Computed values

In4Ga3AlN8 (P3m1, trigonal), -1.5% biaxial strain parallel to (11-20) by DFT-PBEsol -> cell volume per atom 13.1 Å³ per atom
L12 PtNi3 (Pm-3m, cubic), at 4 gigapascals by DFT-PBE -> cell volume per atom 12.0 Å³ per atom
Hf2ZrTiS2Se6 (Cm, monoclinic) by r2SCAN+D3(BJ) -> d_min(Hf–first shell) 2.533 Å, longest Hf–X distance (X = first-shell neighbor) 2.660 Å
IrPtAl2 (P4/mmm, tetragonal), +1% biaxial strain parallel to (001) by DFT-PBE -> unit-cell parameter a 2.927 Å, lattice parameter c 6.707 Å, density ρ 12.76 g/cc, average nearest-neighbor distance 2.643 Å, d_min(Al–first shell) 2.621 Å, longest Al–X distance (X = first-shell neighbor) 2.927 Å
BiSbTe3 (R3m, rhombohedral) by PET-OMat-S+D3(BJ) (machine-learned potential) -> formation energy from the elements -0.17 eV per atom
K3Mn2ZnF9 (P4/mmm, tetragonal) by PBE+U -> formation energy from the elements -2.96 eV per atom
SnZnTe2, sheet by DFT-PBEsol (remark: doubtful) -> ionization potential (IP) 4.27 eV
famatinite Cu3SbS4 by DFT (LDA) -> cell volume per atom 18.6 Å³ per atom [observed: volume 19.55 Å³/atom (diffraction)]
CuBiSCl2 (Cmcm, orthorhombic), under uniaxial strain of -2% in the [010] direction by MACE-MPA-0 (machine-learned potential) (remark: without LO-TO splitting) -> highest optical phonon frequency at Γ 328 1/cm
WMoS2Se2 (P3m1, trigonal) by PBE+D3(BJ) -> directional harmonic mean hole mass ⟨1/mh*⟩⁻¹ 0.804 m_e
SrPbTi2O6 (Pmm2), at 12 GPa by DFT-PBE -> cell volume per atom 11.7 Å³ per atom
Cu2SiP2 (Pmmm, orthorhombic), at 5 gigapascals by DFT-PBE (remark: doubtful) -> electronic density of states near the Fermi level (within about 0.2 eV) 0.411 states/eV per atom
WMo2S4Se2 (P3m1, trigonal), under uniaxial strain of +0.75% in the [1-100] direction by GFN1-xTB (tight binding) (remark: doubtful: it relaxed to a cell whose proportions differ from the given one's by over 8%) -> cell volume per atom 18.0 Å³ per atom
TlAlPAs (P3m1, trigonal) by DFT-HSE06 -> calculated minimum vertical band gap 0.321 eV
2H-SiC (P63mc, hexagonal), wurtzite starting geometry by PBEsol+D3 (remark: doubtful: it includes the strain energy of another functional's geometry) -> relative energy vs. the P3m1 polymorph 3.54 meV per atom
Na5Cl4Br (R-3m, rhombohedral), (0001)-plane biaxial strain: -2.25%, cell clamped out of plane by optB88-vdW -> mean in-plane normal stress in the tension-positive convention -1.583 GPa
CuAlCl4 (P2/m, monoclinic), under uniaxial strain of -2.4% in the [100] direction by PBE+D4 -> CBM effective mass 0.46 m_e
CaSrO4 (I422, tetragonal) by CHGNet 0.3.0 (machine-learned potential) -> cell volume per atom 12.6 Å³ per atom
GeC7 (P-43m), +0.5% biaxial strain in the (001) plane by DFT-PBEsol -> CBM effective mass 0.42 m_e
NiZrO3 (R-3, rhombohedral) by SevenNet-0 (machine-learned potential) -> cell volume per atom 11.8 Å³ per atom
WMoO6, isolated sheet by DFT-r2SCAN (remark: doubtful) -> EA 6.87 eV
Cd2SSe (P3m1) by DFT (LDA) -> cell volume per atom 26.0 Å³ per atom
Mn4GeP8 (I41/a, tetragonal) by DFT-PBE -> unit-cell parameter a 11.18 Å, lattice parameter c 6.592 Å
tetragonal BaO2 by PBEsol+D3(BJ) -> CBM effective mass 0.56 m_e